| crystal | symmetry | system | expt. | functional | volume [Å³/atom] |
|---|---|---|---|---|---|
| NbS | P-6m2 | biaxially strained by +1% in the (10-10) plane | unstrained NbS (P-6m2): volume = 15.55 Å³/atom (diffraction) | SevenNet-0 (machine-learned potential) | 16 |
| In8PAs6Sb | R3m | - | - | PBEsol | 29 |
| CaYIr2Al | C2 | - | - | HSE06 | 20 |
| Sr3Zn2P4 | C2/m | - | - | GAM | 23 |
| Mo5Cu | P4/mmm | - | - | MACE-MPA-0 (machine-learned potential) | 15 |
| InGaTe3 | Cmc21 | - | - | rVV10 | 33 |
| ZrCuAl | P-6m2 | - | - | PBEsol | 17 |
| SnGeO2 | P4/nmm | +2% axial strain in the [100] direction | - | rVV10 | 17 |
| Sb2AsS2 | C2/m | under an applied pressure of 1 GPa | Sb2AsS2 (C2/m) at ambient pressure: volume = 24.04 Å³/atom (diffraction) | HSE06+D3(BJ) | 22 |
| LiF2H | P63/mmc | - | - | r2SCAN | 8 |
| FrBe2BO3F2 | R32 | biaxially strained by +2% in the (0001) plane | - | r2SCAN | 14 |
| Pb5SSeTe3 | R3m | - | - | HSE06 | 42 |
| Rb2MgI4 | I4/mmm | - | - | r2SCAN | 44 |
| Sc2In2AlN5 | R3m | under an applied pressure of 8 GPa | - | PBEsol | 11 |
| LaSb2O4I | P4/mmm | - | - | PBEsol | 18 |
| RbFeSe2 | C2/c | biaxially strained by +0.8% in the (010) plane | - | HSE06 | 32 |